Simulation summary

## O3-RhNaO2, (0001)-plane biaxial strain: +0.75%
PBEsol results
atomic volume: 10.8 Å3/atom
observed: unstrained RhNaO2 (R-3m): volume = 10.75 Å³/atom (diffraction)

## HfSi7C8 in No. 156
PBEsol results
computed band gap Eg: 0.87 eV

## SnGeCO in R3m
PBEsol results
crystallographic density Dx: 6.239 g/cm3
mean nearest-neighbour (NN) spacing: 2.074 angstrom
a-axis lattice constant: 3.680 angstrom
lattice constant c: 14.94 angstrom
average Sn-site bond length (4 nearest neighbors): 2.199 angstrom

## rosiaite-type lead metaantimonate, (11-20)-plane biaxial strain: +1%
PBE results
atomic volume: 15.3 Å3/atom
observed: unstrained PbSb2O6 (P-31m): volume = 14.54 Å³/atom (diffraction)

## NiCa3O4F in No. 140
PBE+U results
magnetic moment per atom: 0.00 μ_B/atom

## TiPt6Si2 in No. 174, (0001)-plane biaxial strain: -2%
r2SCAN results
out-of-plane strain normal to (0001): 3.400 %

## double perovskite Ba2FeMoO6 in Fm-3m, at 6 GPa
PBEsol results
mean density of states in a window of roughly ±0.2 eV centred on EF: 0.188 states/eV per atom
spin polarization near EF: -99.99 %
largest local magnetic moment (spin contribution): 3.660 μ_B
observed: Ba2FeMoO6 (Fm-3m) at ambient pressure: ordered moment = 4.1 μB (for Fe, 10 K, neutron powder diffraction)

## PtKS6I in No. 162
PBEsol results
atomic volume: 27.3 Å3/atom

## HfMoN2 in P-6m2, -1% biaxial strain in the (0001) plane
PBEsol results
out-of-plane strain normal to (0001): 0.909 %

## WMoN2 in Pmm2
PET-OMat-S (machine-learned potential) results
enthalpy of formation: -0.31 eV per atom

## PtZrS4 in No. 10, [010] axis strained uniaxially by +3%
GW (G0W0 from PBE) results
computed direct band gap: 1.331 eV

## Sb2Se2Te in No. 166
r2SCAN+rVV10 results
atomic volume: 28.9 Å3/atom
observed: Sb2Se2Te (R3m): volume = 28.79 Å³/atom (diffraction)